DFT results

With r²SCAN+rVV10, we obtain for NaSbI4 [C2/m] a magnetization M of 0.00 μ_B/atom.
Calculations on Pd5InSe2 [I4/mmm] with r²SCAN+rVV10 yield a V/N of 18.1 Å³ per atom.
With DFT (r2SCAN), we obtain for the InAl2N3(100) surface [Cmc2_1] a surface energy σ of 2.03 J/m^2.
With DFT (r2SCAN), we obtain for TaReAs [Pnma] a V/N of 15.7 Å³ per atom.
Calculations on Mo as a dilute alloying solute in η-Hf3N2 with DFT (r2SCAN) yield an enthalpy of solution of Mo of 1.22 eV, a Mo dissolution enthalpy under solute-saturated conditions of 1.37 eV and a ΔV_rel(Mo) of -5.1 Å3.
Calculations on Sr3Fe2O5 [Immm] with r²SCAN+rVV10 yield a density of 5.29 g/cm³, an E_compound − E_competing phases of 51 meV/atom and a cohesive energy per atom of 5.44 eV/atom.
Calculations on ZnMnAl4Se8 [P-4] with DFT (r2SCAN) yield a heat of formation of -1.00 eV/atom.
With DFT (r2SCAN), we obtain for PbZrO3 [Amm2] a V/N of 14.7 Å³ per atom. When it is measured, the volume is 14.36 Å³/atom (diffraction).
With r²SCAN, against HSE06's band edges, we obtain for Co substituting for Bi (CoBi) in Aurivillius-phase SrBi2Ta2O9 [Cmc2_1] an EC − ED of 2.47 eV, an acceptor level above the VBM of 1.74 eV and a distance of the deepest charge transition level from the closer band edge of 1.74 eV.
With DFT (r2SCAN), we obtain for Mo2NiSb [C2/m] a calculated band gap of 0.00 eV.
With DFT (r2SCAN), we obtain for Hf4Zn2O [C2/m] a V/N of 16.8 Å³ per atom.
Calculations on AgAlTe2 [I-42d] with hybrid DFT (HSE06) yield a Nv*K* for holes (HSE06) of 0.9, a smallest eigenvalue of the HSE06 hole effective mass tensor of 0.39 m_e, a largest principal hole effective mass (HSE06) of 0.66 m_e, a HSE06 minimum direct VB1–VB2 splitting near the VBM of 0.09 eV, an assured hole complexity factor calculated with the HSE06 hybrid functional of 0.9 and an assured HSE06 hole DOS effective mass of 0.51 m_e.